Computed values

r²SCAN run on NbBiO4(001) surface (P-1) finished: surface energy = 0.60 J/m2
r²SCAN run on Ca2InN (Cmcm) finished: volume = 22.0 Å³/atom; vs lab value: volume = 22.16 Å³/atom (diffraction)
r2SCAN, for the best-conducting or the mean polarisation run on Ag3ZnIn (P-1) finished: energy of the lowest plasmon for the best-conducting or the mean polarisation = 9.69 eV
a photodiode's simulation (drift-diffusion, with HSE06's gap and carriers and r2SCAN+rVV10's spectrum) run on Ag2HgGeSeS3 (Pc), wavelength: 940, thickness: 600, diameter: 5, bias: 1.2, gap: HSE06, bands: hse06 (remark: for evenly absorbed light, since the calculation absorbs none) finished: photodiode bandwidth = 6.17 GHz, saturation current density = 1950.6 A/cm²
HSE06 run on PbLa2Se4 (I-42d) finished: theoretical least direct gap = 2.54 eV; vs lab value: PbLa2Se4 (I-43d): band gap = 1.26 eV (p-type)
r2SCAN+rVV10 run on Ir2La4I3 (P-3m1) finished: net moment = 0.00 μB/atom
TASK run on HfSr2S4 (Pbam) finished: theoretical excess of the least direct gap over the band gap in TASK = 0.00 eV
r2SCAN+rVV10 run on Sr2SnBi2 (Immm) finished: ratio of the second-greatest to the greatest of the three principal plasma energies = 0.67, share of sunlight that a flat surface absorbs = 51 %, transmittance of daylight through a film 200 nm thick = 0.00 %, plasmonic quality −ε1/ε2 at 555 nm = 0.00, reflectance at 555 nm = 51 %, contrast of the reflectance between polarisations at 555 nm = 39 points